[EAM (force field)] CoCu3Al (I4mm): mean atomic volume = 13 A^3/atom
[HSE06 hybrid DFT] Mn3Co2PtNi2 (Fmmm) (remark: doubtful: the cell isn't fully relaxed): mean atomic volume = 13 A^3/atom
[DFT (PBEsol)] orthorhombic diiron nitride (Fe2N) (Pbcn) (remark: doubtful): ΔH_f = -0.2 eV per atom; vs lab value: formation enthalpy -0.9 kcal/mol (ζ orthorhombic)
[MS0] rhombohedral Cd3MgS2Te2 (R3m): theoretical lowest direct bandgap = 0.518 eV
[TASK] rhombohedral Sr2OsBiO6 (R-3), at the lattice parameters of Ba2OsBiO6: net magnetization = 0.3 Bohr magnetons per atom
[DFT (PBEsol)] orthorhombic VNi3Se4 (Ima2): ΔH_f = -0.4 eV per atom
[rev-vdW-DF2] monoclinic sulfur dioxide (SO2) (P2_1): mean atomic volume = 18 A^3/atom; vs lab value: SO2 (Aea2): volume 18.45 Å³/atom (143 K, diffraction)
[PBEsol+DMFT] VCuCd2 (P4/mmm), on the lattice of VCuGa2: largest persistent d-electron local moment in the paramagnet = 2.467 Bohr magnetons, largest equal-time local magnetic moment of any d shell = 3.027 Bohr magnetons
[HSEsol] cubic Mg7Sn (Fm-3m), +3% (001) biaxial strain, out-of-plane dimension fixed: electronic density of states near the Fermi level (within about 0.2 eV) = 0.314 states/eV per atom
[PET-OMat-S+D3(BJ) (machine-learned potential)] C6H6N2O2Te (P-1), at 1 GPa: mean atomic volume = 10 A^3/atom
[r2SCAN+D4] Sr2CaPBi (P4/mmm), at 3 GPa: mean atomic volume = 33 A^3/atom
[PET-OMAD-S (machine-learned potential)] hexagonal WSnS4 (P-6m2) (remark: doubtful: it includes the strain energy of another functional's geometry): ΔH_f = -0.4 eV per atom